{"compound": "TiMoSe4", "space_group": "P-3m1, #164", "method": "rev-vdW-DF2", "enthalpy of formation [eV per atom]": -0.8}
{"compound": "wolframite-type indium tantalate", "method": "SevenNet-0 (machine-learned potential)", "volume per atom [A^3/atom]": 13, "experiment": "volume = 11.98 Å³/atom (diffraction)"}
{"compound": "ordered CdS0.5Se0.25Te0.25", "space_group": "P3m1, #156", "method": "DFT-PBEsol", "enthalpy of formation [eV per atom]": -0.5}
{"compound": "ordered Na0.5Li0.5Se", "space_group": "P3m1, #156", "system": "P3m1 chemical order, 50% hetero-pairs", "method": "HSE06@PBE", "calculated E_gap [eV]": 1.2}
{"compound": "Sr2GaTaO6", "space_group": "C2/m", "method": "HSE06@PBE", "calculated E_gap [eV]": 5.9}
{"compound": "PtSnWSe6", "space_group": "P3m1", "system": "at 2 GPa", "method": "rev-vdW-DF2", "volume per atom [A^3/atom]": 22}
{"compound": "Sr2TiMnO6", "space_group": "Fm-3m, #225", "system": "+2.4% biaxial strain in (001), no Poisson relaxation", "method": "DFT (LDA)", "mean nearest-neighbor separation [Å]": 2.061, "smallest first-neighbour distance of titanium [Å]": 1.926, "distance from titanium to the furthest atom in its first coordination sphere [Å]": 1.977}
{"compound": "wurtzite zinc sulfide", "space_group": "P63mc, #186", "system": "-1.6% equibiaxial strain in (0001)", "method": "Stillinger-Weber (force field)", "volume per atom [A^3/atom]": 19, "experiment": "unstrained ZnS (P63mc): volume = 19.81 Å³/atom (diffraction)"}